Relaxed structures from a DFT study of Se on O's site in SrTiO3 (Pm-3m)

They can include metastable forms and reference structures, such as a clean host or a free molecule. Learned potentials proposed many of the starting structures, and made any amorphous part.

A periodic cell (O35SeSr12Ti12), relaxed in r2SCAN with forces of up to 0.33 eV/Å left:
60
Lattice="3.9067 7.8133 3.9067 3.9067 3.9067 -7.8133 -3.9067 7.8133 -3.9067" pbc="T T T"
O 1.89 11.722 -9.743
O 1.986 9.749 -7.814
Sr 0.013 11.703 -7.833
Sr 3.944 11.687 -7.774
O 2.145 13.729 -7.815
Sr 3.955 15.686 -7.708
O 0.011 9.995 -5.974
O 0.02 13.525 -6
O 1.982 3.911 -5.884
Ti 1.632 5.829 -5.871
Se 3.912 6.165 -5.909
O -1.782 7.827 -5.888
O 1.526 7.827 -5.857
O 3.928 9.526 -5.866
Ti 1.904 9.693 -5.87
O 2.129 11.729 -5.887
Ti 1.99 13.66 -5.91
O 3.906 13.837 -5.881
Ti -1.929 9.787 -5.809
O 5.691 11.718 -5.843
Ti 5.841 13.679 -5.808
O 1.817 15.658 -5.815
O 3.885 17.524 -5.797
Sr 3.865 11.7 -3.963
Sr 0.046 11.771 -4.031
Sr 3.842 15.667 -3.96
O 1.759 5.835 -3.907
Sr -0.028 7.791 -3.872
O 5.883 9.74 -3.911
O -1.66 9.762 -3.918
O 1.944 9.786 -3.922
Sr 7.774 11.679 -3.898
O 1.91 13.66 -3.92
O 5.607 13.679 -3.907
Sr -0.028 3.888 -3.849
Sr 3.947 7.971 -3.733
O -1.846 3.92 -1.979
O 1.829 3.915 -1.952
Ti -1.936 5.946 -1.959
Ti 1.988 5.908 -2.013
O 2.199 7.792 -1.953
O 3.9 9.955 -1.994
O -1.47 11.738 -1.972
Ti 1.834 13.699 -1.975
O -0.018 13.953 -1.975
O -0.005 6.009 -1.939
O 0.161 9.4 -1.891
Ti -1.611 9.829 -1.944
Ti 2.011 9.827 -1.921
Ti 5.874 9.799 -1.915
O 1.666 11.704 -1.935
O 3.73 13.394 -1.919
O 0.004 1.841 -1.779
Sr -0.001 4.101 -0.221
O 1.978 5.861 -0.013
Sr 3.905 7.854 0.022
O 2.044 9.759 0.021
O 5.768 9.801 0.01
O 1.873 13.709 0.005
Ti 1.949 5.82 1.942

A periodic cell (O35SeSr12Ti12, charge +2), relaxed in r2SCAN with forces of up to 0.30 eV/Å left:
60
Lattice="3.9067 7.8133 3.9067 3.9067 3.9067 -7.8133 -3.9067 7.8133 -3.9067" pbc="T T T"
Ti 1.947 9.658 -9.77
O 1.244 12.205 -9.737
O 1.99 9.821 -7.83
O 2.235 13.781 -7.819
Sr -0.089 11.551 -7.686
Sr 3.947 11.674 -7.743
Sr 3.961 15.691 -7.695
O 0.038 13.532 -6.03
Ti 1.956 13.68 -5.966
Ti 1.631 5.763 -5.9
O -1.868 7.828 -5.868
O 3.969 9.572 -5.865
Ti 1.953 9.728 -5.868
O 0.068 9.754 -5.919
O 2.098 11.691 -5.884
Se 4.005 5.871 -5.798
O 1.995 7.702 -5.849
Ti -1.995 9.733 -5.819
O 5.723 11.719 -5.832
Ti 5.806 13.606 -5.825
O 3.927 13.815 -5.838
O 1.845 15.632 -5.793
O 3.894 17.489 -5.772
Sr 0.057 11.802 -4.099
Sr 0.013 7.783 -3.998
Sr 7.719 11.621 -3.996
Sr 3.835 11.685 -3.963
O 1.72 5.806 -3.897
O 5.895 9.719 -3.891
O -1.658 9.819 -3.898
O 1.974 9.782 -3.907
O 1.912 13.64 -3.908
O 5.671 13.656 -3.903
Sr 3.815 15.607 -3.909
O -2.034 5.984 -3.847
Sr 3.938 7.973 -3.757
O -1.818 3.942 -1.969
Ti 1.94 5.909 -2.038
O 2.229 7.783 -1.958
Ti -1.485 9.949 -2.004
O 3.904 9.91 -1.965
O 5.87 11.701 -1.97
O -1.456 11.774 -1.986
Ti 1.813 13.658 -2.004
O -0.019 13.919 -1.983
O 1.867 3.916 -1.935
O -0.062 6.117 -1.919
O 0.157 9.261 -1.931
Ti 2.022 9.776 -1.929
Ti 5.871 9.76 -1.944
O 1.709 11.7 -1.895
O 3.746 13.534 -1.93
O 0.003 1.876 -1.786
Sr 0.015 4.021 -0.14
O 1.972 5.865 -0.007
Sr 3.912 7.824 -0.017
O 2.01 9.75 0.032
O 5.795 9.792 0.034
Sr 3.892 11.653 0.029
Ti 1.947 5.844 1.903

A periodic cell (O35SeSr12Ti12, charge +4), relaxed in r2SCAN with forces of up to 0.21 eV/Å left:
60
Lattice="3.9067 7.8133 3.9067 3.9067 3.9067 -7.8133 -3.9067 7.8133 -3.9067" pbc="T T T"
O 1.752 11.736 -9.738
O 1.819 15.442 -9.555
Sr 0.016 7.834 -7.831
O -1.799 9.71 -7.791
O 1.87 9.756 -7.809
Sr 0.003 11.661 -7.726
O 2.261 13.534 -7.719
Sr 3.919 15.65 -7.749
O 2.441 5.932 -7.607
Se 4.176 6.74 -6.38
Ti -1.977 9.761 -5.989
O 0.046 13.652 -5.953
O 3.891 17.56 -5.95
Ti 1.954 9.694 -5.874
O 3.901 9.727 -5.93
Ti 5.799 9.782 -5.89
O 1.974 15.605 -5.858
O 2.017 3.924 -5.81
Ti 1.72 5.788 -5.825
O -2.032 7.816 -5.762
O 1.867 7.788 -5.754
O 1.96 11.696 -5.774
O 5.869 11.679 -5.827
Ti 2.02 13.618 -5.753
O -0.053 9.756 -5.653
O 3.968 13.645 -5.524
Sr 0.02 7.766 -3.97
Sr -0.008 11.716 -3.956
O -1.942 5.875 -3.922
O 2.001 5.867 -3.942
O 2.13 9.75 -3.859
O 5.75 9.762 -3.875
Sr 3.865 11.644 -3.937
O 1.79 13.684 -3.857
Sr 3.919 7.909 -3.684
O -2.443 9.895 -3.626
O 0.073 9.656 -2.205
O -0.022 6.074 -2.058
O 3.849 13.62 -2.075
O 1.957 3.904 -2.014
Ti -2.025 5.912 -2.038
Ti 2.052 5.916 -2.018
Ti 5.891 9.742 -1.991
Ti 2.033 9.791 -1.99
Ti 1.82 13.664 -1.958
O 2.063 7.804 -1.889
O 1.934 11.693 -1.894
O -0.076 13.536 -1.864
O 3.936 9.781 -1.782
Ti -1.609 9.559 -1.711
Sr -0.074 4.208 -0.681
Sr 3.865 11.717 -0.076
O 1.985 5.774 0.003
Sr 3.911 7.801 -0.003
O 1.737 9.721 0.035
Sr 0.088 7.676 0.069
O 3.885 9.807 1.766
Ti 1.947 9.771 1.857
O 1.889 11.725 1.877
Sr 3.843 7.728 3.832

A periodic cell (O35SeSr12Ti12, charge +1, atomic moments summing to 0.8 μB), relaxed in r2SCAN with forces of up to 0.31 eV/Å left:
60
Lattice="3.9067 7.8133 3.9067 3.9067 3.9067 -7.8133 -3.9067 7.8133 -3.9067" pbc="T T T"
O -0.029 9.831 -9.625
O 2.044 9.768 -7.812
Sr 0.032 11.682 -7.761
O 1.921 13.72 -7.811
Sr 3.952 15.648 -7.746
Se 3.888 6.023 -6.055
O 3.914 13.727 -6.044
Ti 1.562 5.807 -5.931
O 1.611 7.818 -5.88
Ti 1.909 9.675 -5.886
O -0.016 9.908 -5.947
O 2.065 11.718 -5.873
Ti 2.002 13.644 -5.878
Ti 5.841 13.681 -5.861
O -1.884 7.83 -5.85
O 3.92 9.544 -5.796
Ti -1.967 9.77 -5.834
O 5.763 11.693 -5.824
O 0.042 13.591 -5.789
O 1.918 15.644 -5.809
O -0.178 5.767 -5.496
O 2.118 5.873 -3.966
Sr 3.864 11.623 -3.997
Sr 0.041 11.746 -3.984
Sr 3.848 15.7 -3.972
Sr 0.004 7.822 -3.889
O 5.961 9.726 -3.904
O 1.889 9.766 -3.905
O 2.118 13.652 -3.89
O 5.45 13.654 -3.893
Sr 3.967 7.891 -3.767
O -1.726 9.776 -3.849
O 0.021 5.893 -2.126
O 3.919 9.808 -2.057
O -0.005 13.833 -2.105
O 1.894 3.915 -1.966
Ti -1.952 5.943 -1.999
Ti 2.008 5.885 -2.011
O 2.101 7.786 -1.964
Ti 2.053 9.794 -1.952
O 5.725 11.716 -1.97
Ti 1.852 13.676 -1.992
O -1.936 3.905 -1.945
O -1.87 7.809 -1.903
Ti -1.595 9.805 -1.891
Ti 5.878 9.785 -1.934
O -1.569 11.727 -1.942
O 1.827 11.705 -1.935
O -0.02 1.914 -1.7
O 0.174 9.556 -1.741
Sr -0.009 4.133 -0.25
O 1.868 5.858 -0.022
Sr 0.046 7.755 0.045
Sr 3.912 7.816 -0.019
O 2.162 9.742 0.036
O 5.715 9.776 0.037
O 1.706 13.697 0.03
Sr 3.892 11.673 0.058
Ti 1.936 5.808 1.925
Sr 3.838 7.692 3.791

A periodic cell (O35SeSr12Ti12, charge +3, atomic moments summing to 0.8 μB), relaxed in r2SCAN with forces of up to 0.23 eV/Å left:
60
Lattice="3.9067 7.8133 3.9067 3.9067 3.9067 -7.8133 -3.9067 7.8133 -3.9067" pbc="T T T"
Ti 1.941 9.651 -9.776
O -0.006 9.686 -9.678
O 1.15 12.253 -9.719
O 2.008 9.859 -7.845
Sr 3.956 11.663 -7.753
O 2.211 13.761 -7.828
Sr 3.954 15.702 -7.687
Sr -0.096 11.512 -7.637
O 0.047 13.538 -5.991
Ti 1.61 5.762 -5.939
O 1.996 7.711 -5.893
O -1.879 7.825 -5.859
O 3.971 9.57 -5.869
O 0.063 9.742 -5.872
Ti 1.962 9.72 -5.868
O 2.091 11.692 -5.874
Ti 5.812 13.605 -5.867
Ti 1.965 13.669 -5.929
Se 3.983 5.877 -5.789
Ti -2.01 9.732 -5.82
O 5.727 11.715 -5.849
O 3.929 13.801 -5.826
O 1.859 15.631 -5.81
Sr 0.055 11.777 -4.073
Sr 0.024 7.783 -4.014
Sr 3.841 11.677 -3.973
O 1.882 5.842 -3.944
O 5.885 9.729 -3.894
O -1.79 9.819 -3.859
O 1.997 9.77 -3.908
O 1.928 13.639 -3.9
O 5.714 13.638 -3.904
Sr 3.811 15.62 -3.912
O -2.051 5.995 -3.838
Sr 3.933 7.99 -3.744
O -1.839 3.939 -1.97
Ti 1.97 5.915 -2.006
O -0.028 6.064 -1.988
O 0.154 9.265 -1.972
O 3.909 9.891 -1.951
Ti -1.477 9.963 -1.954
O 5.863 11.705 -1.963
O -1.46 11.774 -1.969
Ti 1.804 13.667 -1.994
O -0.022 13.903 -1.998
O 1.885 3.904 -1.948
O 2.217 7.775 -1.936
Ti 2.031 9.796 -1.942
Ti 5.884 9.769 -1.934
O 1.718 11.695 -1.897
O 3.742 13.546 -1.889
O -0.008 1.889 -1.825
Sr 0.01 4.054 -0.168
O 1.966 5.843 -0.021
Sr 3.92 7.83 -0.008
O 1.986 9.759 0.025
O 5.803 9.774 0.037
Sr 3.916 11.667 0.031
Ti 1.944 5.848 1.911
Sr 3.794 7.698 3.785

A periodic cell (O35SeSr12Ti12, charge +4), relaxed in r2SCAN with forces of up to 0.27 eV/Å left:
60
Lattice="3.9067 7.8133 3.9067 3.9067 3.9067 -7.8133 -3.9067 7.8133 -3.9067" pbc="T T T"
O 0.058 9.706 -9.684
O 1.442 13.779 -8.113
O 2.121 9.743 -7.861
Sr 0.025 7.814 -7.822
O -1.938 9.767 -7.806
Sr 0.054 11.611 -7.715
Sr 3.92 15.631 -7.731
O 3.905 13.64 -6.055
O 1.907 7.747 -6.006
O 2.191 3.918 -5.912
Ti 1.742 5.758 -5.931
Ti -1.894 9.722 -5.896
O 0.057 9.709 -5.933
O 1.961 11.724 -5.942
Ti 2.001 9.684 -5.835
O 3.925 9.735 -5.792
Ti 5.826 9.766 -5.798
O 5.863 11.645 -5.849
O 2.024 15.612 -5.773
O -0.008 5.697 -5.663
Ti 1.991 13.633 -5.68
O 0.044 13.692 -5.674
Se 4.16 6.77 -5.354
O 2.411 5.931 -4.1
Sr 0.177 7.713 -3.966
Sr 0.055 11.688 -3.954
O -1.75 9.597 -3.948
O 1.937 9.726 -3.883
O 5.927 9.657 -3.902
Sr 3.891 11.631 -3.925
O 2.144 13.555 -3.887
O 5.809 13.591 -3.916
Sr 0.03 3.816 -3.832
Sr 3.907 8.055 -3.175
O 0.063 5.807 -2.162
Ti -1.612 9.52 -2.138
O -0.031 13.578 -2.052
O 2.009 3.87 -1.979
O -1.959 7.757 -1.961
O 1.973 15.542 -2.031
O 0.051 1.893 -1.857
Ti -1.896 5.794 -1.936
Ti 2.022 5.851 -1.857
O 1.934 7.787 -1.872
Ti 2.033 9.84 -1.852
Ti 6.004 9.795 -1.885
O 3.965 9.976 -1.879
O 1.873 11.684 -1.928
Ti 1.876 13.64 -1.871
O 0.079 9.732 -1.714
Sr 0.01 3.979 -0.267
Sr 0.01 15.556 -0.061
O 1.857 5.795 -0.017
O 2.103 9.723 0.043
O 1.834 13.654 -0.01
Sr 0.081 7.716 0.066
Sr 3.923 7.795 0.139
O 1.797 3.728 1.743
O 1.986 11.667 1.941
Ti 1.958 9.737 1.953

A periodic cell (O35SeSr12Ti12, charge +4), relaxed in r2SCAN with forces of up to 0.23 eV/Å left:
60
Lattice="3.9067 7.8133 3.9067 3.9067 3.9067 -7.8133 -3.9067 7.8133 -3.9067" pbc="T T T"
O 1.705 11.823 -9.726
O -1.96 9.76 -7.778
O 2.085 9.752 -7.824
O 1.97 13.79 -7.828
Sr 3.926 15.648 -7.779
Sr 0.125 11.078 -7.482
Ti 1.587 6.048 -6.132
O 1.843 7.829 -6.018
O 1.999 11.694 -5.866
O 5.752 11.72 -5.924
O 0.005 13.605 -5.864
Ti 1.914 13.617 -5.89
O 3.882 13.755 -5.901
O 5.832 7.81 -5.84
Ti -2.029 9.716 -5.776
Ti 2.027 9.73 -5.77
O 3.903 9.691 -5.792
Ti 5.839 9.78 -5.821
O 1.853 15.687 -5.833
O 3.91 17.484 -5.777
O 2.395 4.189 -5.73
O -0.028 9.702 -5.63
Se 3.535 5.395 -4.953
O 2.123 6.075 -4.046
Sr 3.83 11.724 -3.997
O 5.796 13.632 -3.968
Sr 3.758 15.594 -4.017
Sr -0.033 7.823 -3.907
O 2.038 9.736 -3.896
O 5.896 9.881 -3.862
Sr -0.007 11.728 -3.915
O 1.954 13.683 -3.926
Sr -0.006 3.895 -3.829
O -2.136 9.807 -3.836
Sr 4.011 8.055 -3.741
O 0.029 5.997 -2.096
O -1.887 3.927 -1.971
O 1.903 3.932 -1.998
Ti -1.932 5.842 -1.96
O 0.042 9.647 -2.022
Ti -1.726 9.799 -1.953
O 3.976 10.033 -1.953
O 1.787 11.718 -1.985
Ti 1.821 13.638 -1.959
O -0.067 13.728 -2.002
Ti 1.987 5.863 -1.862
O 2.117 7.855 -1.929
Ti 5.914 9.7 -1.892
Ti 2.058 9.79 -1.934
O 3.795 13.518 -1.901
O 1.948 15.613 -1.941
Sr 0.001 3.966 -0.06
Sr 0.011 15.566 -0.084
O 1.886 5.85 -0.015
Sr 0.002 7.788 -0.005
Sr 3.906 7.806 0.036
O 1.964 9.808 -0.029
O 1.859 13.693 -0.006
Ti 1.917 9.758 1.861
O 3.867 9.711 1.953

A periodic cell (O35SeSr12Ti12, charge +3, atomic moments summing to 0.8 μB), relaxed in r2SCAN with forces of up to 0.16 eV/Å left:
60
Lattice="3.9067 7.8133 3.9067 3.9067 3.9067 -7.8133 -3.9067 7.8133 -3.9067" pbc="T T T"
O 1.66 11.795 -9.738
Sr 0.017 7.833 -7.85
O 2.012 9.75 -7.802
Sr -0.006 11.712 -7.758
O 1.902 13.695 -7.816
Sr 3.912 15.664 -7.777
O 1.901 5.865 -7.744
Se 3.641 7.032 -6.125
O -1.921 7.806 -5.878
Ti 5.808 9.75 -5.894
Ti -1.941 9.759 -5.896
Ti 1.961 9.861 -5.917
O 1.984 11.719 -5.881
Ti 1.977 13.703 -5.863
O 3.887 13.73 -5.851
O 2.147 3.902 -5.836
Ti 1.654 5.638 -5.817
O 1.975 7.711 -5.774
O 0.037 9.703 -5.837
O 3.906 9.739 -5.763
O 5.784 11.729 -5.837
O 0.011 13.664 -5.841
O 1.909 15.636 -5.781
O 3.895 17.482 -5.779
Sr 0.009 7.827 -3.957
Sr 3.867 11.694 -3.994
Sr -0.043 11.752 -3.962
O 1.941 1.961 -3.886
O 1.972 5.821 -3.935
O 1.95 9.799 -3.884
O 5.901 9.763 -3.861
O 1.956 13.623 -3.901
O -2.039 9.801 -3.846
Sr 4.003 7.997 -3.566
O -0.046 6.085 -2.098
O 2.026 3.905 -2.021
Ti -2.007 5.95 -2.043
Ti 2.032 5.956 -2.024
O 2.086 7.833 -1.95
O 0.025 9.543 -1.951
Ti 2.004 9.84 -1.994
Ti 1.808 13.691 -1.998
O -0.056 13.765 -2.025
Ti -1.734 9.72 -1.932
Ti 5.93 9.763 -1.939
O 3.915 9.928 -1.93
O -1.813 11.693 -1.897
O 1.768 11.713 -1.885
O 3.788 13.513 -1.882
Sr 0.068 4.153 -0.695
O 1.876 5.862 -0.021
Sr 0.059 7.788 -0.001
Sr 3.894 7.845 0.027
O 1.936 9.733 0.009
Sr 3.819 11.653 -0.022
O 1.818 13.756 -0.009
Ti 1.93 9.762 1.904
O 3.895 9.755 1.94
O 1.959 11.753 1.857
Sr 3.867 7.839 3.814

A periodic cell (O35SeSr12Ti12, charge +3, atomic moments summing to 0.8 μB), relaxed in r2SCAN with forces of up to 0.20 eV/Å left:
60
Lattice="3.9067 7.8133 3.9067 3.9067 3.9067 -7.8133 -3.9067 7.8133 -3.9067" pbc="T T T"
O 1.794 11.672 -9.778
O 1.986 9.754 -7.871
O 1.97 13.688 -7.898
Sr 3.94 11.67 -7.765
Sr 3.863 15.632 -7.767
Sr 0.024 11.701 -7.738
O 1.699 7.78 -5.963
O 2.191 3.964 -5.912
Ti 1.672 5.808 -5.923
Ti 1.952 9.715 -5.854
O 3.873 9.696 -5.894
Ti -1.935 9.775 -5.876
O -0.016 9.817 -5.879
O 1.961 11.706 -5.907
O 5.79 11.682 -5.865
O 0.003 13.654 -5.869
O 3.892 13.697 -5.896
Ti 5.845 13.69 -5.86
O 3.909 17.487 -5.872
Ti 5.78 9.828 -5.837
Ti 1.96 13.659 -5.835
O 1.918 15.65 -5.776
Se 4.119 6.801 -5.582
O 2.072 5.904 -4.019
Sr 0.087 7.759 -3.981
Sr 0.013 11.722 -3.984
Sr 3.822 11.701 -3.971
Sr 3.849 15.653 -3.953
O 1.973 2.012 -3.914
Sr -0.003 3.893 -3.862
O -1.897 9.618 -3.933
O 1.979 9.749 -3.906
O 5.834 9.71 -3.923
O 1.943 13.594 -3.922
O 5.84 13.658 -3.916
Sr 3.884 8.087 -3.313
O -0.003 5.912 -2.087
Ti -1.663 9.509 -2.064
O 1.947 15.582 -2.052
O 1.904 3.904 -1.972
Ti -1.968 5.83 -1.981
O 0.092 9.636 -1.966
O -0.094 13.621 -2.002
Ti 1.819 13.678 -1.952
Ti 1.978 5.903 -1.943
O 1.996 7.818 -1.868
Ti 5.945 9.835 -1.901
Ti 2.01 9.877 -1.877
O 3.935 9.997 -1.876
O 1.789 11.712 -1.934
O 3.813 13.468 -1.924
Sr -0.029 4.057 -0.322
O 1.907 5.821 -0.03
O 1.958 9.758 0.021
O 1.867 13.698 -0.041
Sr 3.904 7.824 0.071
O 1.789 3.738 1.769
O 1.977 11.707 1.902
O 3.891 9.718 1.966
Sr 3.89 7.809 3.853

A periodic cell (O35SeSr12Ti12, charge +4), relaxed in r2SCAN with forces of up to 0.35 eV/Å left:
60
Lattice="3.9067 7.8133 3.9067 3.9067 3.9067 -7.8133 -3.9067 7.8133 -3.9067" pbc="T T T"
O 1.023 12.303 -9.714
O -0.019 9.734 -9.633
O 2.047 9.869 -7.861
O 2.045 13.779 -7.815
Sr 3.932 11.672 -7.725
Sr 3.946 15.699 -7.682
Sr 0.015 11.527 -7.563
Ti 1.522 5.772 -6.083
O 1.858 7.728 -5.976
O 3.915 13.751 -6.002
O -1.904 7.847 -5.854
Ti 1.955 9.689 -5.861
O 2.075 11.685 -5.868
Ti 5.805 13.587 -5.913
Ti 1.99 13.673 -5.86
Se 3.876 5.915 -5.825
O 3.96 9.542 -5.833
Ti -2.005 9.743 -5.778
Ti 5.854 9.742 -5.798
O 0.023 9.764 -5.839
O 5.746 11.692 -5.849
O 0.052 13.559 -5.784
O 1.905 15.632 -5.777
O -0.139 5.774 -5.447
O 2.802 5.835 -4.424
Sr 0.013 7.851 -3.973
Sr 3.828 11.596 -3.987
Sr 0.103 11.744 -3.985
O 5.462 13.637 -3.974
O 5.938 9.717 -3.916
O 1.957 9.753 -3.921
O 2.118 13.627 -3.853
Sr 3.808 15.68 -3.932
O -2.164 6.014 -3.824
O -1.892 9.881 -3.836
Sr 4.025 7.959 -3.699
O 1.869 3.963 -2.068
O -0.005 6.008 -2.107
O 2.141 7.736 -2.076
O 0.002 13.855 -2.08
O -1.883 3.926 -1.984
Ti -1.95 5.735 -1.983
Ti 2.037 9.763 -1.956
O 3.904 9.829 -1.982
O 5.765 11.719 -2.037
O -1.495 11.773 -1.954
Ti 1.843 13.665 -1.964
O 0.105 9.334 -1.913
Ti 5.906 9.803 -1.868
Ti -1.548 9.966 -1.875
O 1.774 11.685 -1.893
O -0.04 1.917 -1.788
Ti 2.011 5.888 -1.818
Sr 0 4.058 -0.185
O 1.881 5.857 -0.025
Sr 3.946 7.833 -0.006
O 2.045 9.694 -0.003
O 5.78 9.792 0.035
Sr 3.886 11.607 0.037
Sr 3.802 7.698 3.767

A periodic cell (O35SeSr12Ti12, charge +3, atomic moments summing to 0.8 μB), relaxed in r2SCAN with forces of up to 0.16 eV/Å left:
60
Lattice="3.9067 7.8133 3.9067 3.9067 3.9067 -7.8133 -3.9067 7.8133 -3.9067" pbc="T T T"
O 1.754 11.702 -9.792
O -1.883 9.726 -7.797
O 1.909 9.786 -7.833
O 2.158 13.52 -7.778
O 2.126 5.863 -7.719
Sr 0.002 11.678 -7.741
Sr 3.921 15.623 -7.731
Se 4.167 6.674 -6.186
Ti 1.672 5.825 -5.852
O 1.681 7.812 -5.864
Ti 1.946 9.701 -5.879
O 3.884 9.671 -5.933
Ti -1.962 9.791 -5.869
Ti 5.793 9.811 -5.856
O 5.833 11.672 -5.851
O 0.03 13.615 -5.939
O 1.942 15.612 -5.864
O 3.897 17.517 -5.916
O 2.09 3.952 -5.807
O -0.039 9.839 -5.778
O 1.995 11.693 -5.788
Ti 1.993 13.614 -5.792
O 5.683 7.606 -5.687
O 3.936 13.671 -5.668
O 1.979 5.93 -3.961
Sr 0.003 7.806 -3.957
Sr -0.007 11.709 -3.954
O 2.072 9.731 -3.874
O -1.923 9.793 -3.85
O 5.786 9.768 -3.9
Sr 3.871 11.677 -3.932
O 1.837 13.664 -3.881
Sr 3.875 15.65 -3.926
Sr 3.923 7.944 -3.623
O -0.019 6.051 -2.057
O 1.888 3.928 -2.05
Ti -1.997 5.885 -2.024
Ti 2.034 5.921 -2.008
O 0.137 9.618 -2.042
Ti 2.057 9.806 -1.957
O 3.805 13.538 -1.999
Ti 1.808 13.666 -1.957
O 2.101 7.811 -1.86
Ti 5.916 9.773 -1.93
O 1.896 11.689 -1.921
O -0.095 13.528 -1.901
O 1.906 15.597 -1.934
Ti -1.609 9.511 -1.795
O 3.956 9.844 -1.846
Sr -0.057 4.223 -0.525
O 1.966 5.779 -0.01
Sr 3.93 7.826 0.017
Sr 3.892 11.701 -0.02
O 1.919 13.673 -0.021
Sr 0.108 7.733 0.075
O 1.893 9.751 0.06
Ti 1.961 9.794 1.947
O 3.898 9.756 1.937
O 1.941 11.731 1.904
Sr 3.864 7.782 3.856

A periodic cell (O77SeSr26Ti26), relaxed in r2SCAN:
130
Lattice="11.72 3.9067 0 0 11.72 -3.9067 3.9067 0 11.72" pbc="T T T"
O 2.075 7.824 -1.961
O 5.774 7.814 -1.963
O 7.838 9.618 -1.961
Ti 5.882 9.827 -1.957
Ti 9.751 9.827 -1.973
O 3.948 9.867 -1.963
O 11.72 9.906 -1.962
O 6.113 11.698 -1.958
Ti 9.791 13.741 -1.95
O 7.823 13.82 -1.988
Ti 1.982 9.849 -1.949
O 1.953 11.704 -1.937
O 9.642 11.735 -1.934
O 11.73 13.609 -1.933
Sr 11.721 7.996 -0.205
Sr 7.788 3.903 -0.063
Sr 3.958 3.972 -0.116
Sr 7.754 7.856 -0.079
O 2.257 1.965 -0.012
O 1.95 5.866 0.001
O 5.841 5.87 -0.014
O 9.498 5.889 -0.018
Sr 3.908 7.852 -0.041
O 1.985 9.743 0.004
O 5.87 9.775 0.005
O 9.776 9.752 0.003
Sr 3.948 11.689 0.048
Sr 7.84 11.745 0.014
Sr 11.727 11.752 -0.019
O 9.756 13.688 0.002
O 2.431 3.928 1.946
O 9.782 3.905 1.935
Ti 1.934 5.852 1.948
Ti 5.743 5.89 1.938
Ti 9.414 5.894 1.941
Se 11.732 6.099 1.916
O 3.888 6.154 1.939
O 2.086 11.726 1.934
O 9.96 11.715 1.938
O 11.739 13.827 1.923
O 4.084 1.58 1.989
Ti 2.326 2.033 1.96
Ti 5.942 2.007 1.964
O 5.585 3.893 1.953
O 7.634 5.547 1.977
O 1.751 7.804 1.975
O 6.065 7.829 1.956
O 9.325 7.83 1.96
O 11.726 9.49 1.956
O 3.914 9.613 1.961
Ti 9.737 9.731 1.955
Ti 1.962 9.75 1.959
Ti 5.885 9.767 1.967
O 7.809 10.02 1.957
O 5.709 11.732 1.967
O 7.838 13.547 2.007
Ti 9.791 13.649 1.968
O 2.192 1.99 3.923
O 5.926 1.964 3.925
Sr 11.738 3.866 3.936
O 1.96 5.837 3.906
O 5.811 5.883 3.918
O 9.541 5.87 3.915
Sr 3.901 7.844 3.93
O 5.877 9.775 3.91
O 9.78 9.771 3.901
Sr 3.91 11.743 3.924
Sr 7.818 11.736 3.931
Sr 11.718 11.735 3.926
O 9.855 13.668 3.892
O 13.671 13.698 3.901
Sr 7.804 3.879 3.964
Sr 3.966 3.95 4.011
Sr 7.763 7.852 3.984
Sr 11.735 7.958 4.097
O 11.732 5.776 5.751
Ti 9.761 5.858 5.822
Ti 13.712 5.861 5.842
O 3.92 9.876 5.835
O 13.792 11.733 5.83
Ti 5.866 1.942 5.898
O 3.942 2.099 5.919
O 5.987 3.92 5.875
O 9.665 3.921 5.861
O 3.904 5.77 5.889
Ti 5.881 5.88 5.864
O 7.788 5.994 5.921
O 5.759 7.833 5.864
O 9.874 7.832 5.866
O 13.58 7.83 5.907
O 7.822 9.69 5.874
Ti 5.858 9.787 5.868
Ti 9.775 9.789 5.876
Ti 13.706 9.796 5.874
O 11.729 9.894 5.863
O 5.959 11.732 5.871
O 9.685 11.73 5.851
O 11.747 13.586 5.878
Ti 9.766 13.698 5.85
Ti 13.67 13.693 5.858
O 5.844 1.95 7.838
Sr 3.922 3.924 7.811
Sr 7.825 3.924 7.798
Sr 11.734 3.931 7.794
O 13.703 5.831 7.815
O 5.831 5.879 7.817
O 9.773 5.871 7.784
Sr 3.924 7.842 7.818
Sr 7.838 7.844 7.817
Sr 11.739 7.831 7.812
O 5.852 9.771 7.814
O 9.789 9.78 7.808
O 13.67 9.824 7.813
Sr 3.915 11.665 7.772
Sr 7.86 11.706 7.784
Sr 11.742 11.75 7.801
O 13.719 13.653 7.81
O 7.857 2.062 9.655
O 9.879 3.915 9.741
O 7.816 5.776 9.726
Ti 5.885 5.929 9.732
Ti 9.788 5.904 9.717
O 11.707 5.969 9.675
O 13.797 7.82 9.719
Ti 5.886 1.984 9.803
O 5.777 3.919 9.756
O 13.6 3.915 9.784
Ti 13.67 5.889 9.783
O 3.919 1.877 9.915
O 9.772 1.971 11.705
